Calculations on beta′-MgAg (uniaxially strained by +3% along [110]) with PBE+SOC yield a cell volume per atom of 19.0 A^3/atom. Measurements on unstrained MgAg (Pm-3m) find a volume of 17.64 Å³/atom (diffraction).